Simulation summary

compound & space group & system & theory & remark & result & measured \\
\hline
HfTaC2 & P4/mmm & P substituting for C (next to 2 Hf and 4 Ta), 1 in 16 & DFT-LDA & - & ΔE$_{sub}$ 1.32 eV & - \\
tetragonal BiFS$_{2}$Sr & P4/nmm, #129 & - & HSE06@PBE & - & calculated lowest direct bandgap 1.127 eV & optical gap = 1.07 eV (at an unstated temperature, by optical absorption, on a powder) \\
Ga4TeSe3 & P3m1 & Zn substituting for Ga (site 2 of 4), 1 in 16 & DFT-LDA & doubtful: it includes the strain energy of another functional's geometry & ΔE$_{sub}$ 0.49 eV & - \\
trigonal S$_{3}$SeSn$_{2}$ & P3m1, #156 & I substitutional on S (IS) (site 3 of 3), 1 out of 12 & PBE+D3(BJ) & - & ΔE$_{sub}$ 0.34 eV & - \\
diamond cubic silicon(001) slab & - & 12.2 Å layer with hydrogen surface passivation & DFT (PBEsol) & - & calculated energy gap 0.98 eV & bulk Si (Fd-3m): band gap = 1.17 eV (indirect) \\
monoclinic La$_{2}$LuO$_{6}$Y & Pm, #6 & - & DFT (PBE) & - & lattice constant a 5.960 Å; lattice parameter b 3.784 Å; c lattice constant 6.652 Å & - \\
hexagonal AuCuSn$_{2}$ & P-6m2, #187 & neutral Au vacancy (VAu), 32-atom cell, chemical potentials of the pure elements & PET-OMat-S (machine-learned potential) & - & E$_{f}$ 1.00 eV & - \\
AsCNb$_{2}$ MAX phase & - & neutral Nb vacancy (VNb), 32-atom cell, chemical potentials of the pure elements & rVV10 & doubtful: it includes the strain energy of another functional's geometry & E$_{f}$ 2.60 eV & - \\
γ-InSe & R3m & S substituting for Se (site 1 of 2), 1 in 14 & PBE+D3(BJ) & - & lattice constant a 4.026 Å; c lattice constant 24.87 Å; ⟨d⟩ from the doped site to its 3 NNs 2.550 Å; change in cell volume per atom -0.708 % & - \\
zincblende copper(I) chloride(110) slab & F-43m, #216 & thickness t = 7.5 Å & DFT-LDA & doubtful: it includes the strain energy of another functional's geometry & surface formation energy 0.19 J/m2 & - \\
ilmenite-type magnesium metastannate & R-3, #148 & In substitutional on Sn (InSn), 1 out of 8 & DFT (PBE) & - & total magnetic moment per cell 1 μB; maximum site-projected spin moment 0.130 μB & - \\
rhombohedral ClCuFH & R3m, #160 & isolated sheet, thickness of 4 layers & r2SCAN+D3(BJ)-ATM & doubtful & work function Φ 9.72 eV & - \\